GaAlAu (space group F-43m) by MACE-MPA-0 (machine-learned potential) → longitudinal sound velocity v_l (polycrystalline) 3.783 km s⁻¹, transverse wave speed c_T in a polycrystalline solid 1.770 km s⁻¹, θ_D^el 222.1 K
WHfV2O8 (space group Cmmm) by PET-OMat-S (machine-learned potential) (remark: without LO-TO splitting) → highest phonon wavenumber at q = 0 (without LO–TO splitting) 825 1/cm
rutile germanium oxide (space group P42/mnm), (001) biaxial strain, ε = -3% by PET-OMAD-S (machine-learned potential) → volume per atom 9.0 Å3/atom; vs experiment: unstrained GeO2 (P42/mnm): volume = 9.22 Å³/atom (diffraction)
PbCl2-type barium diiodide, +2.25% axial strain along [100] at fixed cross-section by DFT (PBE) → ΔE vs. the undeformed cell 1.853 meV per atom, applied uniaxial stress (σ > 0 for tension) 0.586 GPa
Fe6TaSi6 (space group Cmmm) by TPSS (remark: doubtful) → magnetization M 0.00 Bohr magnetons per atom
TaSSe (space group P63mc), at p = 1 GPa by r2SCAN+rVV10 → average DOS within approximately ±0.2 eV of the Fermi level 0.778 states/eV per atom
Ge2Au2Te5 (space group P-3m1), P-3m1 configuration, 14% heteroatomic pairs by r2SCAN meta-GGA → average DOS within approximately ±0.4 eV of the Fermi level 0.440 states/eV per atom
Sn2GeSi (space group P3m1) by PET-OMat-S (machine-learned potential) → volume per atom 29.0 Å3/atom
Ni5CoFe6 (space group P4/mmm) by DFT (PBE) → magnetization M 1.68 Bohr magnetons per atom
CrB-type calcium monosilicide (space group Cmcm), at p = 8 GPa by DFT (PBEsol) (remark: without LO-TO splitting) → highest phonon wavenumber at q = 0 (without LO–TO splitting) 436 1/cm; vs experiment: CaSi (Cmcm): highest zone-centre phonon = 355.9 cm⁻¹ (film, micro-Raman at room temperature)
lanthanum orthoarsenate (LaAsO4) (space group I41/amd), at p = 8 GPa by DFT-LDA (remark: doubtful) → minimum distance from As to its nearest neighbors 1.688 Å, maximum first-shell bond length around arsenic 1.688 Å
CuCaS2 (space group P4/mmm) by revPBE → average DOS within approximately ±0.2 eV of the Fermi level 0.272 states/eV per atom, ⟨v_F⟩ 6.760 10⁵ m/s